First-principles data

monoclinic Ru₅Rh₄Pt (space group Pm, monoclinic), neutral antisite ruthenium on the rhodium sublattice (next to 2 Pt, 4 Rh and 6 Ru), 40-atom cell, μ_i = μ_i(pure element)
functional: r2SCAN meta-GGA
energy of formation: -0.10 eV

orthorhombic TlCuHfSe₃ (space group Cmcm, orthorhombic), neutral hafnium interstitial, 36-atom cell, μ_i = μ_i(pure element)
functional: optB88-vdW
remark: doubtful: it includes the strain energy of another functional's geometry
energy of formation: 2.07 eV

tetragonal NbNiAl₂ (space group I4̄m2, tetragonal), (100) facet, slab thickness = 3.8 Å
functional: DFT (PBEsol)
DOS within ~0.2 eV of E_F: 0.620 states/eV per atom

Mg3FeAl9Si5 (space group P31m)
functional: BLYP
DOS within ~0.4 eV of E_F: 0.235 states/eV per atom

InAl4AsSb4 (space group R3m), (11-20) surface, 8.7 Å film
functional: DFT (PBEsol)
surface energy per unit area: 0.54 J m⁻²

triclinic BaGa₂SiSe₆ (space group P1, triclinic)
functional: DFT (PBEsol)
calculated largest energy gap near the Fermi level: 2.016 eV
calculated E_gap (HOMO-LUMO): 2.016 eV
lab value: BaGa2SiSe6 (alloy, R3): band gap 2.88 eV

orthorhombic FrRb₄H₅ (space group Immm, orthorhombic)
functional: rSCAN
remark: doubtful: it includes the strain energy of another functional's geometry
formation energy from the elements: -0.20 eV atom⁻¹

cubic Mg₆Ga₂N (space group Fm3̄m, cubic), (111) facet, slab thickness = 19.8 Å
functional: DFT (PBEsol)
vacuum work function: 3.88 eV

hexagonal Ca₃CoIn₃Sn₂ (space group P6̄2m, hexagonal), neutral antisite indium on the calcium sublattice, 27-atom supercell
functional: DFT (PBEsol)
DOS within ~0.4 eV of E_F: 0.408 states/eV per atom

Ir₂CoZn, (110) film, roughly 8 Å in thickness, outermost Co sites occupied by Ru
functional: DFT (PBEsol)
calculated band gap E_g: 0.00 eV

orthorhombic PuCoC₂ (space group Amm2, orthorhombic), (010) facet, slab thickness = 6.7 Å
functional: r2SCAN meta-GGA
remark: doubtful
vacuum work function: 3.87 eV

triclinic ZnMnSiO₅ (space group P1̄, triclinic), manganese-site rhenium (site 1 of 2), 1 in every 4 substituted
functional: vdW-DF2
remark: not the ground state; doubtful: it includes the strain energy of another functional's geometry
energy of substitution: 0.86 eV

Y2RuNi (space group P4/mmm), (110) surface, 4.7 Å film
functional: HSE06 hybrid DFT
vacuum work function: 3.17 eV

orthorhombic BaSrCu₆O₈ (space group Immm, orthorhombic)
functional: DFT (PBEsol)
remark: doubtful
incompressibility: 88 GPa

tetragonal V₅W₁₁ (space group P4/mmm, tetragonal), neutral tungsten-site vacancy (site 3 of 4), 32-atom supercell
functional: v2-sregTM
DOS within ~0.4 eV of E_F: 0.673 states/eV per atom

tetragonal Sr₂AlBiO₆ (space group I4/m, tetragonal), neutral oxygen-site vacancy (6-fold site), 30-atom supercell
functional: DD-r2SCANH
remark: doubtful
calculated largest energy gap near the Fermi level: 1.645 eV